{"compound": "RuIn2", "space_group": "P4/mmm", "system": "neutral Ru-on-In antisite, 24-atom cell", "method": "r²SCAN", "mean outward shift of the defect site's first shell of neighbours [Å]": -0.121, "largest shift of a host atom [Å]": 0.279}
{"compound": "Mg3ScNi4", "space_group": "P4/mmm", "system": "(110) surface, 6.5 Å film", "method": "r²SCAN+rVV10", "calculated band gap [eV]": 0.0}
{"compound": "chalcopyrite BeSiP2", "method": "PBEsol", "shear modulus (Hill average) [GPa]": 69.70, "Young's modulus (Hill average) [GPa]": 169.0, "elastic constant C11 [GPa]": 166.3, "elastic constant C12 [GPa]": 62.10, "elastic constant C13 [GPa]": 63.85, "elastic constant C33 [GPa]": 170.3}
{"compound": "Hg2CdMgS4", "space_group": "P-4m2", "method": "vdW-DF2", "energy of mixing from MgCd3S4 and MgHg3S4 in the P-4m2 structure [meV/atom]": 1.754}
{"compound": "CaLiN", "space_group": "P4_2/mmc", "system": "neutral H_i, 24-atom host supercell, chemical potentials taken from the elemental phases", "method": "PBEsol", "formation energy [eV]": 0.4}
{"compound": "(001)-oriented CuNiTe surface", "space_group": "P4/nmm", "system": "5.8 Å slab", "method": "HSE06", "density of states within about 0.2 eV of the Fermi level [states/eV per atom]": 0.426}
{"compound": "CuHgSeBr", "space_group": "Pmma", "system": "In substituting for Hg (site 2 of 2), 1 in 8", "method": "PET-OMat-S+D3(BJ) (machine-learned potential)", "substitution energy [eV]": -0.1}
{"compound": "(100)-oriented Zn4Cu4Hf surface", "space_group": "I4/mmm", "system": "8.4 Å slab", "method": "PBEsol", "surface energy [J/m2]": 1.6}
{"compound": "lithium niobate-type TiMgO3", "method": "SevenNet-0+D3(BJ) (machine-learned potential)", "shear modulus (Hill average) [GPa]": 71.30, "Young's modulus (Hill average) [GPa]": 186.7, "elastic constant C11 [GPa]": 283.5, "elastic constant C12 [GPa]": 126.8, "elastic constant C13 [GPa]": 100.9, "elastic constant C33 [GPa]": 251.5}
{"compound": "U2SiGeO8", "space_group": "I-4", "system": "N_O (next to 1 Ge), dopant: N, 12.5%", "method": "PBE0", "remark": "doubtful", "calculated widest gap near the Fermi level [eV]": 3.199, "calculated gap between filled and empty levels [eV]": 3.199}
{"compound": "Bi2ZnZr3Hf3", "space_group": "P31m", "system": "P_Bi, substituted fraction x = 1/12", "method": "HSE06", "density of states within about 0.4 eV of the Fermi level [states/eV per atom]": 0.433}
{"compound": "(10-11)-oriented InGeBr3 surface", "space_group": "R-3", "system": "12.2 Å slab", "method": "HSEsol", "ionization potential [eV]": 5.6}
{"compound": "Pb2In2KCs", "space_group": "P4mm", "system": "neutral Cs_K, 24-atom host supercell, chemical potentials taken from the elemental phases", "method": "PET-OMat-S (machine-learned potential)", "formation energy [eV]": -0.1}
{"compound": "(100)-oriented Co3FeSc4 surface", "space_group": "I4/mmm", "system": "4.3 Å slab", "method": "r²SCAN+rVV10", "work function [eV]": 3.5}
{"compound": "L12 Al3Ti", "method": "TM", "density of states within about 0.4 eV of the Fermi level [states/eV per atom]": 0.548}
{"compound": "(10-10)-oriented Al2Zn3Cu4 surface", "space_group": "P-3m1", "system": "7.2 Å slab", "method": "HSE06", "calculated band gap [eV]": 0.0}
{"compound": "InRhU", "space_group": "P-62m", "method": "r²SCAN", "density of states within about 0.2 eV of the Fermi level [states/eV per atom]": 1.138, "spin polarisation near the Fermi level [%]": 39.87, "largest spin moment on one atom [μB]": 2.265}
{"compound": "AlBiAg2S4", "space_group": "Pmn2_1", "system": "P_S (site 1 of 3), dopant: P, 6.25%", "method": "vdW-DF2", "net spin moment of the cell [μB]": 0.997, "largest spin moment on one atom [μB]": 0.194}
{"compound": "(11-20)-oriented AlNiPdHf surface", "space_group": "P-6m2", "system": "8.3 Å slab", "method": "PBEsol", "calculated band gap [eV]": 0.0}
{"compound": "HfZr2TiS2O6", "space_group": "C2", "method": "evGW0@r²SCAN", "calculated band gap [eV]": 3.3}
{"compound": "Zn3CdS3Se", "space_group": "Cm", "method": "PBEsol", "electron effective mass [m_e]": 0.14}
{"compound": "Mn2Fe5", "space_group": "P-1", "system": "(010) surface, 10.6 Å film", "method": "HSE12s", "magnetic moment [μB/atom]": 3.4}
{"compound": "Cu7Au5", "space_group": "C2/m", "system": "neutral V_Cu (site 4 of 4), gold-rich, 36 atoms/cell", "method": "SevenNet-l3i5 (machine-learned potential)", "formation energy [eV]": 0.7}
{"compound": "GaNb4S8", "space_group": "F-43m", "system": "neutral V_Nb, 26-atom host supercell", "method": "PBEsol", "mean outward shift of the defect site's first shell of neighbours [Å]": 0.003, "largest shift of a host atom [Å]": 0.160}
{"compound": "PdNiIn2", "space_group": "Fm-3m", "method": "MACE-MPA-0 (machine-learned potential)", "bulk modulus [GPa]": 116}
{"compound": "Cd2Sm", "system": "film, in (10-10) orientation,, ≈9 Å thick, Cd → Li substitution at the outermost Cd sites", "method": "PBEsol+U+SOC", "calculated band gap [eV]": 0.0}
{"compound": "Pt2Ge", "space_group": "I4/mmm", "system": "Bi_Ge, substituted fraction x = 1/8", "method": "LDA", "remark": "doubtful: it includes the strain energy of another functional's geometry", "substitution energy [eV]": 1.8}
{"compound": "Ga4Pt6Sr", "space_group": "P-6m2", "system": "Hg_Ga (9-fold site), substituted fraction x = 1/12", "method": "PBEsol", "density of states within about 0.4 eV of the Fermi level [states/eV per atom]": 0.344}
{"compound": "AuScSi", "space_group": "P-6m2", "experiment": "volume 17.42 Å³/atom (diffraction)", "method": "PET-MAD-S 1.6 (machine-learned potential)", "volume [Å³/atom]": 18}
{"compound": "Mo2NbHfN4", "space_group": "P3m1", "system": "W_Nb, substituted fraction x = 1/4", "method": "PBEsol", "density of states within about 0.4 eV of the Fermi level [states/eV per atom]": 0.473}
{"compound": "InZnBa2", "space_group": "I4/mmm", "method": "HSE06", "density of states within about 0.4 eV of the Fermi level [states/eV per atom]": 0.680}
{"compound": "ZrGe", "space_group": "Pnma", "system": "(001) surface, 8.1 Å film", "method": "PBEsol", "density of states within about 0.2 eV of the Fermi level [states/eV per atom]": 0.623}